| crystal | space group | system | method | remark | result | measured |
|---|---|---|---|---|---|---|
| SnHfV2S8 | P2/m | on the lattice of SnHfNb2S8 | HSE06+D3(BJ) | doubtful: the cell isn't fully relaxed | magnetic moment 0.2 Bohr magnetons per atom | - |
| InGaBr6 | #5 | - | HSE06+D3(BJ) | - | ΔE_f -1.1 eV atom⁻¹ | - |
| ZnAl2GeN4 | #6 | - | GGA-PBEsol | without LO-TO splitting | maximum zone-center phonon frequency (no LO-TO splitting) 798 cm-1 | - |
| B2NP | Pmn21 | - | HSE06 | - | calculated VBM–CBM gap 1.3 eV | - |
| IrRhPt10 | I4/mmm | at 4.5 GPa | HSEsol | - | mean atomic volume 14 Å^3/atom | - |
| BaNiF6 | R-3m | - | r²SCAN | - | a 7.320 Å; c 6.965 Å; calculated density 4.778 g/cc; mean nearest-neighbour (NN) spacing 1.904 Å | - |
| Sr4O2I3Br | #8 | - | GGA-PBEsol | - | transverse sound velocity v_t of the polycrystalline aggregate 1.425 km s⁻¹; Debye characteristic temperature from elastic data 154.1 K | - |
| GeHfO4 | #14 | - | PET-OMAD-S+D3(BJ) (machine-learned potential) | - | bulk modulus B_0 227 GPa | GeHfO4 (I41/a): bulk modulus = 242 GPa (high-pressure angle-dispersive powder X-ray diffraction) |
| LaBiO4 | #15 | - | HSE06 | - | ΔE_f -2.0 eV atom⁻¹ | - |
| Cu2GaAlS4 | #121 | - | LDA | - | calculated VBM–CBM gap 0.8 eV | - |
| CaMgZn2Al | #119 | +1.5% biaxial strain parallel to (001) | HSE06 | - | mean density of states in a window of roughly ±0.2 eV centred on E_F 0.394 states/eV per atom; mean in-plane normal stress in the tension-positive convention 0.713 GPa | - |
| CaRu2Al3 | #123 | - | HSE06 | without LO-TO splitting | maximum zone-center phonon frequency (no LO-TO splitting) 410 cm-1 | - |